Calculated properties

Within r²SCAN+U, NiPtGe₂O₆ (Cmmm) is found to have a crystal density of 7.98 g/cc and a DOS at EF of 0.132 per eV per atom.
Within r²SCAN, Zr5IrC3 (P4/mmm) is found to have a formation energy of -0.89 eV per atom.
Within r²SCAN+rVV10, Ga3Te4I2Br9 (P1) is found to have a cell volume per atom of 37.5 Å^3/atom.
Within r²SCAN, Sr₂CdWO₆ (P2₁/c) is found to have a cell volume per atom of 13.7 Å^3/atom.
Within the learned potential PET-MAD, at its own relaxed structure and not DFT's, KBe6Se2 (P-3) is found to have a MLIP-relaxed volume of 15.98 Å^3/atom, a ML-potential energy of formation for structures optimised with the same potential of -0.203 eV per atom and a MLIP energy above competing phases (MLIP-relaxed structures) of 356 meV atom⁻¹.
Within r²SCAN, CaMoN₂ (P6̄m2) (non-spin-polarized) is found to have a crystal density of 6.09 g/cc, an atomisation energy per atom of 5.38 eV per atom and a DOS at EF of 0.01 per eV per atom.
KAcTc₂O₆ (P4/mmm) was studied in r²SCAN+rVV10, where its crystal density equals 7.36 g/cc and its energy above the convex hull of competing phases equals 7 meV atom⁻¹.
Ca₆Sb₃As (R3̄c) was studied in r²SCAN+rVV10, where its cell volume per atom equals 30.9 Å^3/atom.
Within r²SCAN, Rb₄BaS₃ (Imm2) (non-spin-polarized) is found to have a formation energy of -1.43 eV per atom.
Within r²SCAN+rVV10, Cs₂RbMnCl₆ (I4/m) is found to have a crystal density of 3.26 g/cc, an energy above the convex hull of competing phases of 26 meV atom⁻¹ and an atomisation energy per atom of 3.38 eV per atom.
Ba2CdP2 (Cmc21) was studied in GGA-PBE, where its total magnetic moment per atom equals 0.00 μB per atom.
Within HSE, BaCd₂V₂O₈ (P3̄) is found to have a calculated smallest valence-to-conduction band separation at the same k-point of 5.33 eV.
NaCl-type SrS was studied in GGA-PBE, where its cell volume per atom equals 27.8 Å^3/atom. Measurements on it find a volume of 27.14 Å³/atom (diffraction).
Er₃ReSi₂ (P6₃/mcm) was studied in r²SCAN, where its formation energy equals -0.40 eV per atom.
Y2RhAgBi2 (I-42d) was studied in r²SCAN+rVV10, where its crystal density equals 8.91 g/cc, its energy above the convex hull of competing phases equals 22 meV atom⁻¹, its atomisation energy per atom equals 4.58 eV per atom and its DOS at EF equals 0.01 per eV per atom.
Within GGA-PBE, K₂PdAs₂ (Cmcm) is found to have a crystal density of 3.81 g/cc and an atomisation energy per atom of 2.80 eV per atom.